DFT results

Compound; Symmetry; Case; Theory; Remark; Volume per atom [Å³/atom]; experiment
Ba3ZnP2O; P4/mmm; -; MACE-MPA-0 (machine-learned potential); -; 31.1; -
Au4InSb; F-43m; -; SCAN; -; 20.1; -
VWTi2O8; Pmmm; -; SevenNet-l3i5 (machine-learned potential); doubtful: it relaxed to a cell whose proportions differ from the given one's by over 8%; 11.1; -
TiMo; Cmmm; -; optB88-vdW; -; 15.8; -
MoReTe4; P-6m2; -; rev-vdW-DF2; -; 25.6; -
Ag2S; Cmcm; -; MACE-MPA-0+D3(BJ) (machine-learned potential); doubtful: it relaxed to a cell whose proportions differ from the given one's by over 8%; 19.1; Ag2S (P21/c): volume 17.97 Å³/atom (diffraction)
RuCoNi2Si8; P2/m; -; PBE; -; 13.7; -
ordered Sn0.125Ge0.125Si0.75; Pm; -; PBEsol; -; 21.9; -
InBAsSb; R3m; -; PBE+D3(BJ); -; 23.2; -
VTa2NbO8; Cmm2; -; PBEsol; -; 11.4; -
Sb; P6_3/mmc; -; PET-OMAD-S (machine-learned potential); -; 28.5; Sb (R-3m): volume 30.14 Å³/atom (diffraction)
Sr3ZrHfTiO9; Amm2; -1.5% (100) biaxial strain; PET-OMAD-S (machine-learned potential); -; 12.9; -
Th2Sn3Bi3; R-3m; +3% uniaxial strain along [0001]; PET-OMat-S (machine-learned potential); -; 29.5; -
hexagonal La2O3; -; uniaxial [1-100] strain of +1.5%; PBEsol; -; 16.0; unstrained La2O3 (Ia-3): volume 18.62 Å³/atom (diffraction)
ordered Ba0.5Sr0.5TiO3; Fm-3m; P = 20 GPa; PBEsol; -; 11.1; -
HfTaNb2C4; P-6m2; -1.5% uniaxial strain along [0001]; SevenNet-0 (machine-learned potential); -; 13.6; -
SrTaNb2O6; Amm2; -2% biaxial strain in the (100) plane; PET-MAD-S 1.6 (machine-learned potential); -; 12.3; -
Pb2SiN4; Imma; -; MACE-MPA-0 (machine-learned potential); -; 12.9; -
ordered In0.8Ga0.2P0.6Sb0.4; R3m; -1.5% (0001) biaxial strain; PET-MAD-S 1.6 (machine-learned potential); -; 27.5; -
GdGaGe; P-6m2; -; MACE-MPA-0 (machine-learned potential); -; 21.2; -
wurtzite BeTe; P63mc; -0.75% biaxial strain in the (0001) plane; PBEsol; -; 21.7; -
CuGeO2; P4/nmm; -; rev-vdW-DF2; -; 13.4; -
SnO2; C222_1; -; PBEsol; -; 22.4; SnO2 (P42/mnm): volume 11.92 Å³/atom (diffraction)
AgNiW2O8; C2/c; -; PBE+U; -; 12.1; -